Simulation summary

## Nb₄AlC₂ [Cmcm]
DFT (r2SCAN) results
bulk modulus: 215 GPa

## CuGa₄ [Cmcm]
DFT (r2SCAN) results
bulk modulus: 75 GPa

## LaIrGa₂Al₄ [P4/mmm]
DFT (r2SCAN) results
bulk modulus: 102 GPa

## Y2BiS [R-3m]
r2SCAN+rVV10 results
bulk modulus: 76 GPa

## Zn₂NiV₃O₈ [C2]
r2SCAN+U results
bulk modulus: 185 GPa

## SrGa₃(BO₃)₄ [R32]
DFT (r2SCAN) results
bulk modulus: 169 GPa

## SrPdAgSb₂ [P4/nmm]
DFT (r2SCAN) results
bulk modulus: 70 GPa

## ordered Hf₀.₇₅Ti₀.₂₅Si [Pm]
DFT (r2SCAN) results
bulk modulus: 157 GPa

## BaCa₂LaTe₄ [P2/m]
r2SCAN+rVV10 results
bulk modulus: 43 GPa

## two-layer pseudowollastonite (CaSiO₃)
DFT (r2SCAN) results
bulk modulus: 89 GPa
measured: bulk modulus 76 GPa (single crystal, single-crystal XRD in diamond anvil cell to 13.6 GPa)

## Mg₂Pd₃Pt [Cmmm]
DFT (r2SCAN) results
bulk modulus: 139 GPa

## SrAg2GeSe2S2 [C2]
DFT (r2SCAN) results
bulk modulus: 43 GPa

## SrYMg₂Ni₈ [R3m]
DFT (r2SCAN) results
bulk modulus: 117 GPa

## PrTi₂Al₂₀ [Fd3̄m]
DFT (r2SCAN) results
bulk modulus: 93 GPa

## MnP₂O₇ [P1̄]
r2SCAN+U results
bulk modulus: 82 GPa

## CrV(PO₄)₂F₂ [P1̄]
r2SCAN+U results
bulk modulus: 67 GPa